Sn4O13N2 (#4), (100) facet by r2SCAN+rVV10 -> IE (semilocal DFT) 8.25 eV, semilocal EA 6.51 eV
Fr2O (francium oxide) (#166), (0001) facet by r2SCAN+rVV10 -> IE (semilocal DFT) 2.12 eV, semilocal EA 1.07 eV
SrBaAsF (#14), (102) facet by r2SCAN+rVV10 (remark: about 0.5 eV less on a face of like energy) -> IE (semilocal DFT) 3.14 eV, semilocal EA 1.21 eV
RbLi2Bi2SbSe3S3 (C2/m), (001) surface by r2SCAN+rVV10 -> IE (semilocal DFT) 2.10 eV, semilocal EA 0.67 eV
SrBi2O6 (strontium bismuth oxide) (#162), (0001) facet by r2SCAN+rVV10 (remark: about 1.9 eV more on a face of like energy) -> IE (semilocal DFT) 5.74 eV, semilocal EA 3.96 eV
KH11C6O2 (P-1), (001) surface by r2SCAN+rVV10 -> IE (semilocal DFT) 5.62 eV, semilocal EA 0.31 eV
MoTiZnBi2O9 (#8), (010) facet by r2SCAN+rVV10 -> IE (semilocal DFT) 9.28 eV, semilocal EA 7.38 eV
Cd2Al2Te5 (cadmium aluminum telluride) (#5), (101) facet by r2SCAN+rVV10 -> IE (semilocal DFT) 5.64 eV, semilocal EA 3.52 eV
BiGaO3 (bismuth gallium oxide) (#148), (0001) facet by r2SCAN+rVV10 -> IE (semilocal DFT) 4.65 eV, semilocal EA 1.40 eV
NaSi3BO8 (#4), (001) facet by r2SCAN+rVV10 -> IE (semilocal DFT) 7.93 eV, semilocal EA 1.85 eV
AgAuF4 (silver tetrafluoroaurate) (#36), (010) facet by r2SCAN+rVV10 -> IE (semilocal DFT) 7.34 eV, semilocal EA 5.98 eV
PbGaF7 (lead gallium fluoride) (#74), (110) facet by r2SCAN+rVV10 -> IE (semilocal DFT) 10.79 eV, semilocal EA 7.00 eV
Al2UO6 (aluminum uranium oxide) (#162), (11-22) facet by r²SCAN -> IE (semilocal DFT) 7.67 eV, semilocal EA 6.02 eV
PbTi2Si2O25P6 (#148), (2-1-16) facet by r2SCAN+U+rVV10 (remark: a learned potential puts a cut that couldn't be used 0.23 J/m² lower) -> IE (semilocal DFT) 9.27 eV, semilocal EA 6.09 eV
ordered Li2Hg0.5Cd0.5SnS4 (#1), (001) facet by r2SCAN+rVV10 -> IE (semilocal DFT) 6.76 eV, semilocal EA 4.47 eV
BeAu2O4 (beryllium gold oxide) (#129), (001) facet by r2SCAN+rVV10 -> IE (semilocal DFT) 8.30 eV, semilocal EA 6.57 eV
Ni2SnO4 (Fd-3m), (210) surface by r2SCAN+U+rVV10 (remark: about 1.5 eV more on a face of like energy) -> IE (semilocal DFT) 5.97 eV, semilocal EA 4.70 eV
NbReO6 (niobium rhenium oxide) (#4), (001) facet by r2SCAN+rVV10 -> IE (semilocal DFT) 9.00 eV, semilocal EA 6.79 eV
ilmenite-type calcium tin oxide, (0001) facet by r²SCAN -> IE (semilocal DFT) 4.45 eV, semilocal EA 0.66 eV [experiment: CaSnO3 (Pnma): ionisation energy 8.305 eV (film, 12 nm, in situ UPS)]
AlTi4Ge2AsO16 (Pmma), (001) surface, against: TiO2 by r2SCAN+rVV10 -> IE (semilocal DFT) 7.92 eV, semilocal EA 6.28 eV
VSbO5 (#11), (100) facet by r2SCAN+rVV10 -> IE (semilocal DFT) 8.88 eV, semilocal EA 6.44 eV
CdO2 (cadmium peroxide) (#58), (101) facet by r2SCAN+rVV10 -> IE (semilocal DFT) 4.94 eV, semilocal EA 3.57 eV
HgCdZnS3HCl (#11), (001) facet by r2SCAN+rVV10 -> IE (semilocal DFT) 7.14 eV, semilocal EA 5.37 eV
zinc-blende aluminium phosphide, (110) facet, atoms: as cut by r2SCAN+rVV10 -> IE (semilocal DFT) 5.34 eV, semilocal EA 3.47 eV